Computed values

formula  space group  system  functional  remark  result  measured
MgSnAsP  I212121  -  MPB, on r2SCAN+rVV10 with the gap of HSE06  -  minimum waveguide pitch (two guides, λ = 1550 nm) 1202 nm  -
Y-Mg-Cu compound Y3Mg2Cu3  P63/mcm  -  r2SCAN  the magnetic order is undecided  max. atomic moment 0.03 μ_B; volume magnetization μ0M 0.02 T; abs(P(EF)) 2 %  -
calcium lanthanum carbide CaLaC  R3m  spin-orbit: if heavy  phonons alone in r2SCAN, at 300 K  -  intrinsic (phonon-limited) resistivity ρe-ph at room temperature (r²SCAN plus SOC correction, if any) 24.56 μΩ-cm; electron mean free path λ at room temperature (r2SCAN, with any SOC correction) 14.9 nm  -
Ti-Ag compound Ti2Ag5  I4/mmm  -  r2SCAN  -  bulk modulus 110 GPa  -
BaSiO3  P212121  -  a photodiode's simulation (drift-diffusion, with HSE06's gap and AMSET on r2SCAN's bands)  -  η × f_3dB 0.00 GHz; quantum efficiency η at λ = 266 nm 0.00 %  -
strontium cadmium zinc selenide SrCd2ZnSe4  I-4  -  Boltzmann equation in r2SCAN+rVV10  -  off-diagonal share of the lattice thermal conductivity at room temperature from r2SCAN Boltzmann transport 19.31 %; ratio of the largest to the smallest principal lattice thermal conductivity at room temperature in r2SCAN with van der Waals interactions 1.48; lattice thermal conductivity along the least conductive direction at room temperature (dispersion-corrected r2SCAN) 0.63 W/mK; mean phonon Γ/ω (r2SCAN+vdW, 300 K) 4.7 %; average κL at room temperature (BTE, r2SCAN) 0.83 W/mK  -
Sc10Ga3Sb3  P-62m  -  PBEsol  -  D_calc 5.01 g/cc; formation energy with respect to competing phases -15 meV per atom; density of states at the Fermi level 0.72 per eV per atom  -
Ca2P2Se6  P21/c  -  r2SCAN+rVV10  -  D_calc 4.14 g/cc; formation energy with respect to competing phases -94 meV per atom; crystal binding energy relative to isolated atoms 3.84 eV atom⁻¹  -
CaY2Ge4O12  Cmme  -  r2SCAN+rVV10  -  G 62 GPa; elastic modulus (E) 159 GPa  -
Mg-Pt-Ga compound Mg2Pt2Ga  C2/c  start: r²SCAN  G₀W₀@r2SCAN  -  G0W0 quasiparticle lifetime of electrons 2 eV above the Fermi level 8.1 fs; electron IMFP at 2 eV (G0W0) 5.5 nm; G0W0 hole lifetime at 2 eV 11.1 fs; G0W0 hole inelastic mean free path at 2 eV 3.8 nm; electron IMFP at 5 eV (G0W0) 1.7 nm  -
Fe-Ti-Ga compound Fe2TiGa  Fm-3m  -  Meep, on r2SCAN  -  365 nm extinction ratio as a wire-grid polarizer 33.1 dB; wire grid polarizer transmission (365 nm) 66 %  -
YAg  Pm-3m  -  r2SCAN  -  λ × mean-squared phonon energy from r2SCAN (SOC correction included, if any) 46 meV²; Allen–Dynes logarithmic average frequency 9.2 meV  -
cobalt manganese oxide Co2Mn3O8  Pmn21  -  HSE06  -  theoretical electronic band gap 2.2 eV  -
rubidium samarium sulfide RbSmS2  R-3m  -  a photodiode's simulation (drift-diffusion, with HSE06's gap and AMSET on r2SCAN's bands)  -  η × f_3dB 0.00 GHz; quantum efficiency η at λ = 580 nm 0.00 %  -
calcium aluminum antimonide Ca5Al2Sb6  Pbam  -  r2SCAN  -  bulk modulus 43 GPa  bulk modulus = 39.4 GPa (polycrystal, 300 K, ultrasonic sound velocities)
BaBS3  Pnnm  -  DD-RSH-CAM with spin-orbit coupling  -  theoretical Eg^dir − Eg (DD-RSH-CAM) 0.12 eV  -
bcc Mo  -  spin-orbit: if heavy  r2SCAN  -  electrical resistivity of a square nanowire 8 nm wide at room temperature (r2SCAN, with any SOC correction) 14.1 μΩ-cm  -
SnW2O8  C2/c  -  r2SCAN+rVV10  -  V/N 12 A^3/atom  -
HfCuSiAs  P4/nmm  -  r2SCAN  -  principal component of the electric field gradient at the arsenic nucleus 12.03 10²¹ V/m²; arsenic quadrupole asymmetry parameter 0.00; ⁷⁵As NQR frequency 45.2 MHz; arsenic-75 nuclear quadrupole coupling 90.5 MHz  -
TlNb6Te3S5  P-6  -  r2SCAN+rVV10, from the optical spectrum  -  free-carrier plasma energy 1.96 eV  -
zinc platinum oxide ZnPtO3  R-3  -  AMSET without the carriers' screening of phonons (r2SCAN's bands fitted to HSE06's, with spin-orbit coupling)  -  Fröhlich scattering fraction for electrons in the impurity-free crystal at 600 K 90 %; AMSET n-type PF_best/PF_worst at 600 K and the optimal doping for the best axis 1.3; peak n-type thermoelectric power factor S²σ at 600 K along the most favorable axis, from AMSET 11.2 μW/(cm K²); electrical conductivity at an electron concentration of 10¹⁹ cm⁻³ and 600 K (AMSET) 6 S/cm; electron mobility at n = 10¹⁹ cm⁻³ and 600 K (AMSET) 4 cm²/Vs  -
Sr4SbAsO  P4/nmm  temperature: 300  HSE06  -  κL along c at room temperature (HSE06, phonon BTE) 0.87 W/mK  -
scandium tantalum carbide ScTaC  P-3m1  -  r2SCAN  -  formation enthalpy -0.6 eV atom⁻¹  -
terbium chromium germanide TbCr6Ge6  Amm2  -  r2SCAN, with independent particles  -  k_film(193 nm) 2.52; film refractive index at 193 nm 1.56  -
Sc-Mg compound Sc5Mg4  I4/mmm  -  PBEsol  -  G 26 GPa; elastic modulus (E) 65 GPa  -
Cu2GaAlTe2S2  C2  (001) surface  r2SCAN  -  E_surf 0.4 J m⁻²  -
CaAg2GeSe4  I222  -  r2SCAN+rVV10  -  bulk modulus 41 GPa  -
titanium niobium carbide Ti5NbC5  Cm  -  r2SCAN+rVV10  -  ν_NQR of the highest-frequency ⁹³Nb line 11.74 MHz  -
zinc ruthenium oxide ZnRuO4  P2/c  -  HSE06  -  theoretical direct gap Eg^dir 1.28 eV  -
Li2ZrTeO6  R3  -  r2SCAN  -  D_calc 5.10 g/cc; formation energy with respect to competing phases -2 meV per atom; crystal binding energy relative to isolated atoms 5.12 eV atom⁻¹  -
chalcopyrite MgSiAs2  I-42d  -  derived from AMSET without the carriers' screening of phonons (r2SCAN's bands fitted to HSE06's, with spin-orbit coupling), and from the phonons' Boltzmann equation (r2SCAN)  -  n-type zT_max at 600 K with κ_lat extrapolated from 300 K 0.1  -
Sn3GeO8  P3221  -  r2SCAN  -  net magnetization 0.0 Bohr magnetons per atom  -